DFT results

revTPSS predicts that ZrVSiGe (Pmm2) has an electronic density of states near the Fermi level (within about 0.2 eV) of 0.514 states/eV per atom.
PBEsol gives HfZrTiN3 (hafnium zirconium titanium nitride) (P3m1, #156) (under uniaxial strain of -1% in the [0001] direction) an avg. transverse strain ε_T of 0.311 %.
Experimentally, unstrained V3S4 (P63/m) has a = 9.118, c = 3.304 Å (295 K, diffraction). r²SCAN predicts that trivanadium tetrasulfide (V3S4) (P63/m, #176) (under uniaxial strain of +1.6% in the [11-20] direction) has a lattice parameter c of 3.234 Å, a ρ of 4.003 g/cm³, an average nearest-neighbor distance of 2.333 Å, a d_min(S–first shell) of 2.314 Å, a largest S–ligand distance in the first coordination shell of 2.571 Å and an avg. transverse strain ε_T of -0.396 %.
PBEsol gives an atomically thin sheet of bismuth telluride chloride (BiTeCl) (+1.6% uniaxial strain along the shortest lattice vector, other dimensions fixed) a minimum optical phonon frequency ω_min at the Γ point (imaginary modes negative) of 93.83 cm-1.
PBEsol predicts that Ge3NbO8 (P-4m2, #115) (fixed Hf3NbO8 cell) has an average nearest-neighbor distance of 1.944 Å and an average nearest-neighbor distance at the 4-coordinate Ge site of 1.961 Å.
PBEsol predicts that CoPt3Al6 (P3m1) has a length of lattice vector a of 4.139 Å, a lattice parameter c of 10.27 Å, a ρ of 8.785 g/cm³ and an average nearest-neighbor distance of 2.483 Å.
When unstrained YTaO4 (P2/c) is measured, the volume is 12.22 Å³/atom (diffraction). PBE gives YTaO4 (P21) (+2.4% biaxial strain in the (001) plane) a cell volume per atom of 12.5 Å^3/atom.
SCAN predicts that LaAuSb2 (P4/nmm) has an electronic density of states near the Fermi level (within about 0.2 eV) of 0.282 states/eV per atom.
PBE gives B2 InPd an electronic density of states near the Fermi level (within about 0.2 eV) of 0.383 states/eV per atom and an average v_F of 9.518 10⁵ m/s.
r²SCAN gives MnSb (P63/mmc) (started as wurtzite) (remark: doubtful: it includes the strain energy of another functional's geometry) an energy per atom referenced to the P63/mmc structure of 142.5 meV atom⁻¹.
PBE+U predicts that SrMnV3O10 (strontium manganese vanadium oxide) (P-1, #2) has a magnetization M of 0.27 μB per atom.
PBE0@PBE predicts that CsTlPb2F6 (cesium thallium lead fluoride) (R3, #146) (-0.5% (0001) biaxial strain) has a calculated band-gap energy of 5.23 eV.